DFT results

C6H11NO5 (P1) by r²SCAN+D3(BJ) → V/N 7.9 Å^3/atom; vs lab value: volume 8.15 Å³/atom (150 K, diffraction)
monoclinic C₆H₆S₄ (P2₁) by rVV10 → V/N 12.6 Å^3/atom
monoclinic Al₄PAsSb₂ (Cm), uniaxially strained by -1.5% along [001] by hybrid DFT (HSE06) → V/N 25.0 Å^3/atom
Nb6CoRh (Pm-3) by PET-OMat-S (machine-learned potential) → V/N 16.9 Å^3/atom